Computed values

- InNi2Ti2Sb in #115: DFT-r2SCAN volume per atom 17.2 Å^3/atom
- GaLuF6 in #148: DFT-r2SCAN volume per atom 14.5 Å^3/atom
- AuNaCs2S2 in #12: DFT-r2SCAN volume per atom 33.9 Å^3/atom
- iodine monochloride in #176: r2SCAN+D4 volume per atom 39.7 Å^3/atom [lab value: ICl (P21/c): volume = 35.72 Å³/atom (diffraction)]